First-principles data

## Pb2InNbO6 (lead indium niobate) in R3
HSE06 results
calculated E_gap: 3.95 eV

## SiI2 (silicon diiodide) in Pnma
HSE06 results
calculated E_gap: 1.74 eV

## PuCo6Ni6B6 in R-3m
r2SCAN results
calculated E_gap: 0.00 eV

## Ba2MoO6Zn in P4/mmm
HSE06 results
calculated E_gap: 0.00 eV

## AgAuO2 in P2_1/c
HSE06 results
calculated E_gap: 1.88 eV

## AcCl3 (actinium chloride) in P6_3/m
r²SCANh results
calculated E_gap: 6.35 eV

## As2Ga2MgSe4 in P-3m1
optB86b-vdW results
calculated E_gap: 0.07 eV

## PtSSr in Pnma
HSE06 results
calculated E_gap: 1.18 eV

## Ba2P2S6 (barium hexathiohypodiphosphate) in P2_1/c
HSE06 results
calculated E_gap: 4.30 eV
measured: band gap 4.3 eV (powder, 295 K, UV-vis diffuse reflectance)

## ThCdAsN in P4/nmm
HSE06 results
calculated E_gap: 1.44 eV

## CsLi2O12Re3 in R-3c
r2SCAN results
calculated E_gap: 4.68 eV

## KNaTa2O6 in R3m
HSE06 results
calculated E_gap: 3.75 eV

## AgK2Se4V in Fddd
HSE06 results
calculated E_gap: 1.92 eV

## ZnF2 in I4/m
HSE06 results
calculated E_gap: 6.53 eV
measured: ZnF2 (P42/mnm): band gap 7.0 eV

## LiO7Si2Ta in P2_1
r2SCAN results
calculated E_gap: 4.90 eV

## HgMnS2 in P-4m2
HSE06 results
calculated E_gap: 2.00 eV

## CdClNO3 in P2_1
r²SCAN+rVV10 results
calculated E_gap: 3.32 eV

## AlLi2S4Tl in I-42m
HSE06 results
calculated E_gap: 2.47 eV

## Cl3InSn in Cmc2_1
HSE06 results
calculated E_gap: 2.51 eV

## BeF6Ge2 in C2
HSE06 results
calculated E_gap: 5.74 eV

## NaSbSr in Pnma
HSE06 results
calculated E_gap: 1.73 eV

## NaPd2H in Fd-3m
PBEsol results
calculated E_gap: 0.00 eV

## Na2PbF6 (sodium hexafluoroplumbate) in P-31m
HSE06 results
calculated E_gap: 5.65 eV

## Ba2TiSnO6 in Fm-3m
HSE06 results
calculated E_gap: 4.58 eV

## BiBrSe3Sn2 in Cm
HSE06 results
calculated E_gap: 0.84 eV

## HfN2Sr in P4/nmm
HSE06 results
calculated E_gap: 2.65 eV

## ClSY in Pmmn
r²SCAN+rVV10 results
calculated E_gap: 3.25 eV

## PbBrCl in Pnma
HSE06 results
calculated E_gap: 4.35 eV

## Li4O9Sc2Si2 in P1
GW (G0W0 from r²SCAN) results
calculated E_gap: 7.62 eV

## CrLiSe2 in R-3m
HSE06 results
calculated E_gap: 1.57 eV

## ZnCN2 (zinc cyanamide) in P3_121
HSE06 results
calculated E_gap: 4.63 eV
measured: ZnCN2 (I-42d): band gap 4.32 eV (indirect gap)

## CaLaRu4Si4 in P4/mmm
r²SCAN+rVV10 results
calculated E_gap: 0.00 eV